Compound	Symmetry	System	Functional	Remark	Result	measured
Al₂Zn₂O₅	#194	at p = 8 GPa	DFT (r2SCAN)	-	electron band mass 0.35 m_e	-
Si₃CO₈	#12	at p = 12 GPa	TASK	-	theoretical direct band gap 3.954 eV	-
AlSc₃Zn₂O₈	#166	-	PBEsol+U	-	electron band mass 0.39 m_e	-
Fe13Mn3	P4/mmm	-1.5% biaxial strain in the (001) plane	MACE-MPA-0 (machine-learned potential)	-	mean atomic volume 11.4 Å^3/atom	-
Nb₂KRbO₆	#123	uniaxially strained by +1.6% along [001]	DFT (r2SCAN)	-	strain-induced change in total energy 3.756 meV/atom; axial stress under uniaxial loading (tensile positive) 5.656 GPa	-
V4TiCN4	P3m1	on the lattice of W4TiCN4	DFT (PBE)	-	mean density of states in a window of roughly ±0.2 eV centred on EF 0.459 states/eV per atom; spin polarization ratio near the Fermi energy -19.40 %; maximum site-projected spin moment 0.494 Bohr magnetons	-
SnPtS4	P-3m1	+1.5% biaxial strain in the (0001) plane	PBE+D3(BJ)	-	mean atomic volume 20.2 Å^3/atom	-
Sn₆O	#162	-	DFT (PBEsol)	-	lattice constant a 5.981 angstrom; c-axis lattice parameter 5.310 angstrom; density ρ 7.352 g cm⁻³; average nearest-neighbor distance ⟨dNN⟩ 2.461 angstrom; shortest center-to-vertex distance in the O coordination polyhedron 2.461 angstrom; maximum first-shell O–neighbour separation r_max 2.461 angstrom	-
BiInNb	#9	-	PET-OMat-S (machine-learned potential)	-	lowest q = 0 optical phonon frequency ν_opt (minus sign if imaginary) 44.13 1/cm	-
FeCr₂CSn	#123	-	DFT (PBE)	-	density ρ 7.918 g cm⁻³; average nearest-neighbor distance ⟨dNN⟩ 2.121 angstrom; lattice constant a 3.971 angstrom; c-axis lattice parameter 3.865 angstrom; average nearest-neighbor distance at the 2-coordinate Cr site 1.985 angstrom	-
VHfN₂	#187	-	SevenNet-0 (machine-learned potential)	-	mean atomic volume 10.2 Å^3/atom	-
ZnHgSe₂	#156	uniaxially strained by +1% along [0001]	Stillinger-Weber (force field)	-	strain-induced change in total energy 0.505 meV/atom; axial stress under uniaxial loading (tensile positive) 0.649 GPa	-
SnGeSSe	-	sheet, uniaxial strain of +1% parallel to the shortest primitive vector	GLLB-SC	doubtful: the k-points may have missed a band edge, or a crossing of bands	theoretical energy band gap 1.65 eV	-
NaLiCu2O4	P-1	+1.5% biaxial strain in the (010) plane	DFT (PBE)	doubtful	theoretical energy band gap 0.33 eV	-
LaLuO₃ (lanthanum lutetium oxide)	#156	at the lattice parameters of LaScO₃	DFT (LDA)	-	average nearest-neighbor distance ⟨dNN⟩ 2.218 angstrom; average nearest-neighbor distance at the 4-coordinate Lu site 2.131 angstrom	-
GePb₂C₂Sn	#44	-	WC	-	mean density of states in a window of roughly ±0.2 eV centred on EF 0.105 states/eV per atom	-
V₃YCa₂O₈	#2	-	PBE+U	-	lattice constant a 3.859 angstrom; b-axis length 3.947 angstrom; c-axis lattice parameter 11.85 angstrom	-
ZnMgO₂	#31	-	PBE+D3(BJ)	-	hole effective mass (harmonic mean over directions) 0.929 m_e	-
TaP (tantalum monophosphide)	#109	-	DFT (r2SCAN)	-	bulk modulus B 215 GPa	bulk modulus 225 GPa (synchrotron XRD in a diamond anvil cell)
BiSbTe₃	#62	-	HSE06@PBE	-	theoretical direct band gap 0.761 eV	-
SnGeO₄	#30	(001) plane strained biaxially by -3%	rev-vdW-DF2	-	electron band mass 0.20 m_e	-
NbVO₄	#4	-	PBEsol+U	-	hole effective mass (harmonic mean over directions) 2.014 m_e; maximum site-projected spin moment 1.786 Bohr magnetons	-
ScAuCl₄	#12	at p = 6 GPa	PBE+D3(BJ)	-	mean atomic volume 20.8 Å^3/atom	-
V₄AgLuO₁₂	#2	under biaxial strain of +1% in the (001) plane, other dimensions fixed	MACE-MPA-0 (machine-learned potential)	-	strain-induced change in total energy 1.613 meV/atom; average in-plane normal stress (+ tensile, − compressive) 1.600 GPa	-